At the DFT (PBE) level, TiWAl6 (space group P4/mmm, tetragonal) shows a density of states at the Fermi level of 0.369 states/eV per atom. According to DFT (LDA), Mn2HgS3 (space group Imm2, orthorhombic) (no spin) has a density of states within about 0.4 eV of the Fermi level of 0.819 states/eV per atom. According to DFT (PBEsol), a 2D sheet of ZrS3 (zirconium trisulfide) has an ionization potential of 5.91 eV. At the DFT (r2SCAN) level, Li2TaNbO6 (space group R3, rhombohedral) shows a calculated smallest direct gap of 3.869 eV. At the PET-OMAD-S (machine-learned potential) level, ZrW3Si4 (space group Pmm2, orthorhombic) (remark: doubtful: it relaxed to a cell whose proportions differ from the given one's by over 8%) shows a formation energy of -0.21 eV/atom. According to DFT (PBE), YAP (yttrium orthoaluminate) has a density of 5.215 g/cm³, a mean distance to the nearest neighbour of 1.989 Å, a lattice constant a of 5.383 Å, a lattice constant b of 7.438 Å, a lattice constant c of 5.213 Å and a shortest distance from Al to another atom of 1.920 Å. Experimentally, it has a density of 5.35 g/cm³ (orthorhombic perovskite) and a = 3.68 Å (perovskite, pseudocubic one-formula cell, on the paper's own axes). According to DFT (PBE), KLaSn2O6 (space group Amm2, orthorhombic) (+2% biaxial strain in the (010) plane) has a mean in-plane stress, positive in tension of 4.628 GPa. According to DFT (LDA), In4TeSe2S (space group P3m1, trigonal) (remark: doubtful: it includes the strain energy of another functional's geometry) has a formation energy of -0.42 eV/atom. At the DFT (PBEsol) level, In2AlAs2Sb (space group P3m1, trigonal) (-0.8% biaxial strain in the (0001) plane) shows a lowest optical phonon at the zone centre (negative if imaginary) of 30.37 cm⁻¹. At the PET-OMat-S (machine-learned potential) level, SrCaRu2O6 (space group I-42m, tetragonal) shows a volume of 12.1 Å³/atom. At the PET-OMat-S (machine-learned potential) level, TiWGe (space group P-62m) shows a shear modulus (Hill average) of 71.27 GPa, a Young's modulus (Hill average) of 189.5 GPa, an elastic constant C11 of 294.0 GPa, an elastic constant C12 of 159.1 GPa, an elastic constant C13 of 141.2 GPa and an elastic constant C33 of 220.0 GPa. At the hybrid DFT (HSE06) level, a 2D sheet of ordered HfS0.5Se1.5 shows a calculated band gap of 1.51 eV. At the PET-MAD-S 1.6 (machine-learned potential) level, alpha-Si3N4 (space group P31c) shows a volume of 10.4 Å³/atom. Experimentally, Si3N4 (P31c) has a volume of 10.49 Å³/atom (diffraction). At the DFT (r2SCAN) level, CdSnSe2 (space group P4mm, tetragonal) shows a density of states within about 0.2 eV of the Fermi level of 0.126 states/eV per atom. According to rigid-ion Morse (force field), ordered Mg0.625Zn0.375O (space group R3m, rhombohedral) (+1% biaxial strain in the (0001) plane, other dimensions held) has an energy relative to the unstrained cell of 2.376 meV/atom and a mean in-plane stress, positive in tension of 3.955 GPa. According to DFT (PBE), MgMn6Ga2Sn4 (space group P6/mmm) has a largest spin moment on one atom of 2.530 μB. According to HSE06@PBE, GaAlO3 (space group R-3c, rhombohedral) has a calculated band gap of 4.80 eV. Measurements on GaAlO3 (alloy, R-3c) find a band gap of 6.45 eV (film, XPS energy-loss onset). At the DFT (PBE) level, tetragonal rutile tin dioxide (+1.5% biaxial strain in the (001) plane, other dimensions held) (remark: without LO-TO splitting) shows a highest zone-center phonon of 672 cm-1. As measured, unstrained SnO2 (rutile, P42/mnm) has a highest zone-centre phonon of 782 cm⁻¹ (single crystal, B2g). At the vdW-DF-C09 level, MnCoAlSi (space group F-43m, cubic) (-0.75% uniaxial strain along [111]) shows a mean Fermi velocity of 3.087 10⁵ m/s, an energy relative to the unstrained cell of 0.631 meV/atom and a uniaxial stress, positive in tension of -2.590 GPa. At the DFT (r2SCAN) level, TlBGaAl2As5 (space group R3m, rhombohedral) shows a volume of 22.4 Å³/atom. According to DFT (PBEsol), Au2Ag2SnSb (space group Pmm2, orthorhombic) has a density of states within about 0.4 eV of the Fermi level of 0.346 states/eV per atom. At the DFT (PBE) level, wurtzite ZnSe (space group P63mc) (+1.5% biaxial strain in the (0001) plane) shows a volume of 24.8 Å³/atom. Measurements on unstrained ZnSe (P63mc) find a volume of 22.39 Å³/atom (diffraction). At the HSE06+D3(BJ) level, a 2D sheet of AsSbSTe2 (+0.8% biaxial strain in its plane) (remark: doubtful) shows an electron affinity of 4.80 eV. According to DFT (PBE), Co4HfZrSi4 (space group Cmmm, orthorhombic) (+3% uniaxial strain along [010], other dimensions held) has a density of states within about 0.2 eV of the Fermi level of 0.527 states/eV per atom, an energy relative to the unstrained cell of 11.48 meV/atom and a uniaxial stress, positive in tension of 9.066 GPa. At the PET-OMAD-S (machine-learned potential) level, Ga4AsSb3 (space group Amm2) shows a volume of 27.0 Å³/atom. At the PBE+D3(BJ) level, cubic barium chloride shows a density of 3.577 g/cm³, a mean distance to the nearest neighbour of 3.155 Å, a lattice constant a of 7.286 Å and a shortest distance from Ba to another atom of 3.155 Å. When it is measured, a = 7.6 Å (cubic high-temperature, above 920 C). When BaCl2 (α, Pnma) is measured, the density is 3.856 g/cm³. At the DFT (PBEsol) level, C2Si (space group P3m1) shows an elastic constant C33 of 684.9 GPa, an elastic constant C44 of 192.8 GPa, a Poisson's ratio (Hill average) of 0.175, a Vickers hardness (empirical estimate) of 31.18 GPa, a longitudinal speed of sound in a polycrystal of 12.72 km/s and a transverse speed of sound in a polycrystal of 7.985 km/s. At the rev-vdW-DF2 level, Ge2InGaTe5 (space group P3m1, trigonal) (-2% biaxial strain in the (0001) plane) shows a strain normal to the (0001) plane of 2.112 %. According to SCAN, Al3PAs2 (space group P3m1, trigonal) has an electron effective mass of 0.32 m_e. According to DFT (PBEsol), ordered ZnSe0.875Te0.125 (space group R3m, rhombohedral) (+1.5% uniaxial strain along [0001]) (remark: doubtful: the gap is so narrow that the bands may be inverted) has a hole mass (harmonic mean over directions) of 0.254 m_e. According to DFT (PBEsol), NiCuAl2 (space group P4/mmm, tetragonal) (-1% biaxial strain in the (100) plane) has a density of states within about 0.2 eV of the Fermi level of 0.226 states/eV per atom, a mean Fermi velocity of 9.280 10⁵ m/s, an energy relative to the unstrained cell of 0.988 meV/atom and a mean in-plane stress, positive in tension of -1.112 GPa. At the DFT (PBEsol) level, V4Zn5 (space group I4/mmm, tetragonal) (+0.8% biaxial strain in the (001) plane) shows a density of states within about 0.2 eV of the Fermi level of 0.670 states/eV per atom, an energy relative to the unstrained cell of 0.278 meV/atom and a mean in-plane stress, positive in tension of 0.932 GPa.